Computed values

Calculations on Ba4N2HI (R-3m) with TASK yield a calculated energy band gap of 2.13 eV.
With DD-r2SCANH, we obtain for Al2GaInP4 (P-42m) (uniaxial strain ε = +0.8% along [001]) a calculated energy band gap of 2.37 eV.
Calculations on In3CuLu (I4mm) with r2SCAN+SOC yield a calculated energy band gap of 0.00 eV.
Calculations on Hf3S3Se2Te (P3m1) (biaxially strained by +0.75% in the (0001) plane) with rev-vdW-DF2 yield a calculated energy band gap of 0.00 eV.
Calculations on Ga2AsSb (P-4m2) (biaxially strained by +0.75% in the (001) plane) with MVS yield a calculated energy band gap of 1.48 eV. In experiments on unstrained GaAs0.5Sb0.5 (alloy, F-43m), the band gap is 0.81 eV.
Calculations on Co3In2Ge (Cmmm) with HSE06 yield a calculated energy band gap of 0.00 eV.
With HSE06, we obtain for NbKSe2 (P63/mmc) (in the unit cell of KNbS2) a calculated energy band gap of 1.47 eV.
Calculations on ZnCd2CaSe4 (R3m) with evGW0@PBEsol yield a calculated energy band gap of 1.77 eV.
With v2-sregTM, we obtain for TiHf2Se3Te3 (P3m1) a calculated energy band gap of 0.00 eV.
With mTASK, we obtain for cubic aluminum phosphide a calculated energy band gap of 2.81 eV. As measured, AlP (F-43m) has a band gap of 2.45 eV (300 K, indirect absorption edge).
With GW (G₀W₀@PBE), we obtain for strontium nitride chloride (Sr2NCl) (P63/mmc) (in the unit cell of Ca2NCl) a calculated energy band gap of 2.60 eV.
With HSE06, we obtain for PdNiCo4Y6 (I4/mmm) (uniaxial strain ε = +1.2% along [100]) a calculated energy band gap of 0.00 eV.